Simulation summary

## MgZnTe2 in R-3m
r2SCAN meta-GGA results
D(E) averaged from about 0.2 eV below to about 0.2 eV above E_F: 0.165 states/eV per atom
average electron speed at the Fermi level: 4.040 10⁵ m/s

## HgZn2Sn3P6 in P-4m2
DFT (PBE) results
unit cell dimension a: 4.085 Å
unit cell dimension c: 17.41 Å
D_calc: 4.989 g/cc
average nearest-neighbor distance ⟨d_NN⟩: 2.481 Å
minimum first-shell coordination distance d_min of Sn: 2.553 Å
maximum first-shell Sn–neighbour separation r_max: 2.560 Å

## MgVAsO6 in Cm, uniaxial [001] strain of +1.5%, laterally clamped
r2SCAN meta-GGA results
remark: doubtful
electron band mass: 2.90 mₑ

## ZrNb5CN5 in P3m1
DFT-LDA results
atomic volume: 10.6 Å³/atom

## cubic perovskite CsPbCl3, +1.6% biaxial strain parallel to (001)
DFT (PBE) results
atomic volume: 38.6 Å³/atom
expt.: unstrained CsPbCl3 (Pm-3m): volume 35.22 Å³/atom (diffraction)

## Pb3CdSe4 in C2/m, +3% biaxial strain parallel to (100)
PET-MAD-S 1.6 (machine-learned potential) results
atomic volume: 28.6 Å³/atom

## Zr2SSeTe2 in P3m1, at the lattice parameters of Mo2SSeTe2
PBE+D3(BJ) results
D(E) averaged from about 0.2 eV below to about 0.2 eV above E_F: 0.928 states/eV per atom

## GaAlN2 in P3m1
DFT-LDA results
direction-averaged hole mass m_h (harmonic mean): 0.641 mₑ

## In5GaN6 in Pmm2, +4.5% biaxial strain parallel to (001)
optB88-vdW results
calculated bandgap energy: 0.00 eV

## W3MoO12 in I4mm
HSE06@PBE results
calculated bandgap energy: 1.99 eV

## AsNbO4 in Cmmm
DFT (PBEsol) results
remark: without LO-TO splitting
ω_max(Γ): 689 cm-1

## Ge8SSe7 in Pm, -1.2% biaxial strain parallel to (001)
HSE06@PBE results
calculated direct band gap: 1.286 eV

## Mn2Si5 in P4/mmm
MACE-MPA-0 (machine-learned potential) results
G_VRH: 76.70 GPa
Hill Young's modulus E_H: 196.3 GPa
c11: 229.3 GPa
c12: 91.64 GPa
c13: 100.4 GPa
c33: 308.7 GPa

## cubic AlP
GW (G0W0@PBE) results
calculated bandgap energy: 2.41 eV
expt.: band gap 2.42 eV (cubic)

## TiMo2VTe8 in Pm
PBEsol+SOC results
calculated bandgap energy: 0.00 eV

## AlTaO4 in Cmc21, at 10 GPa
HSE06@PBE results
calculated bandgap energy: 4.85 eV

## La4CuGaO8 in C2/m
SevenNet-0+D3(BJ) (machine-learned potential) results
atomic volume: 13.9 Å³/atom

## PdTe2 in P-3m1, +3.6% biaxial strain parallel to (0001), zero out-of-plane strain
r2SCAN meta-GGA results
D(E) averaged from about 0.2 eV below to about 0.2 eV above E_F: 0.454 states/eV per atom
average electron speed at the Fermi level: 6.063 10⁵ m/s
E_strained − E_unstrained: 30.52 meV/atom
direction-averaged in-plane stress σ_ip (positive for tension): 5.089 GPa

## AlScN2 in C2/m
DFT (PBEsol) results
average distance from the Al site to its 6 nearest neighbors: 2.107 Å

## BaMnPb2 in I4/mmm
DFT (PBE) results
remark: not the ground state
D(E) averaged from about 0.2 eV below to about 0.2 eV above E_F: 0.872 states/eV per atom
spin polarization P close to the Fermi level: -3.15 %
maximum spin magnetic moment on a single atom: 3.803 Bohr magnetons

## CaSrTi2O6 in Amm2
DFT (PBEsol) results
D_calc: 4.541 g/cc
average nearest-neighbor distance ⟨d_NN⟩: 2.013 Å
unit cell dimension a: 7.716 Å
unit cell dimension b: 5.479 Å
unit cell dimension c: 5.525 Å
average distance from the Ti site to its 6 nearest neighbors: 1.944 Å

## C15 ZrZn2 in Fd-3m, at 2.5 GPa
optB88-vdW results
min. optical phonon freq. at Γ (imag. as negative): 87.03 cm-1

## MnBr2, 2D sheet
DFT (PBE) results
min. optical phonon freq. at Γ (imag. as negative): 77.99 cm-1

## Mg2SnSe6S, 2D sheet
PW91 results
remark: doubtful
CBM depth below vacuum: 4.79 eV